Simulation summary

With DFT-HSE06, we obtain for Fe2B2O5 (iron pyroborate) (P-1, no. 2) a spin moment of Fe of 3.43 μB. With r2SCAN+U, we obtain for orthorhombic holmium orthoferrite (remark: 4f moments left out) a spin moment of Fe of 3.93 μB. When it is measured, the ordered moment is 4.6 μB (for Fe, 43 K). Calculations on Fe3Si (triiron silicide) (Fm-3m, no. 225) with DFT-r2SCAN yield a spin moment of Fe of 2.65 μB. Measurements on Fe3Si (Fm-3m) find an ordered moment of 1.35 μB (DO3 ordered, for Fe, polarized neutron diffraction). With r2SCAN+D4, we obtain for β-FeB (Pnma) a spin moment of Fe of 2.16 μB. When it is measured, the ordered moment is 1.1 μB (for Fe, 4 K, magnetisation). With rev-vdW-DF2, we obtain for L10 FePt (P4/mmm) a spin moment of Fe of 2.94 μB and a spin moment of Pt of 0.00 μB. In experiments on it, the ordered moment is 2.8 μB (for Fe, by neutron diffraction, on a bulk sample). Calculations on magnetite (ferrosoferric oxide) (Fd-3m, no. 227) with AM05 yield a spin moment of Fe of 3.31 μB. In the lab, Fe3O4 (Fd-3m) shows an ordered moment of 3.82 μB (for Fe, A site, polarized neutron diffraction). Calculations on orthoferrite TbFeO3 with r2SCAN+D4 (remark: 4f moments left out) yield a spin moment of Fe of 3.79 μB. Experimentally, it has an ordered moment of 4.8 μB (orthorhombic perovskite, for Fe, neutron diffraction). Calculations on chalcopyrite AgFeSe2 (I-42d, no. 122) with BLYP yield a spin moment of Fe of 3.15 μB.